r²SCAN+D4 gives Nb2Te (space group P4/nmm) a volume per atom of 22 Å³/atom. r2SCAN meta-GGA predicts that SrRh2Ge2 (space group I4/mmm) has a volume per atom of 19 Å³/atom. r2SCAN meta-GGA predicts that Ag8Cd16AuAl7O32 (space group C2) has a volume per atom of 14 Å³/atom. r2SCAN meta-GGA predicts that DyPt3Si2 (space group C2/m) has a volume per atom of 17 Å³/atom. r²SCAN+rVV10 predicts that BaSi (space group Cmcm) has a volume per atom of 31 Å³/atom. As measured, it has a volume of 30.97 Å³/atom (diffraction). r²SCAN+rVV10 predicts that CsNa5Te3 (space group Cmcm) has a volume per atom of 33 Å³/atom. r2SCAN meta-GGA predicts that DyPtAl (space group Pnma) has a volume per atom of 19 Å³/atom. r²SCAN+rVV10 gives Sb2S3 (space group P21/c) a volume per atom of 26 Å³/atom. In the lab, Sb2S3 (Pnma) shows a volume of 24.38 Å³/atom (293 K, diffraction). r2SCAN meta-GGA predicts that Zr15VSi16 (space group Cm) has a volume per atom of 17 Å³/atom. HSE06 hybrid DFT predicts that CuHg2AlS4 (space group I-42m) has a volume per atom of 22 Å³/atom. r²SCAN+rVV10 gives Y3MgIn2 (space group P-3m1) a volume per atom of 26 Å³/atom. r²SCAN+U gives double perovskite Ba2MnMoO6 (space group Fm-3m) a volume per atom of 14 Å³/atom. Measurements on Ba2MnMoO6 (Fm-3m) find a volume of 13.69 Å³/atom (diffraction).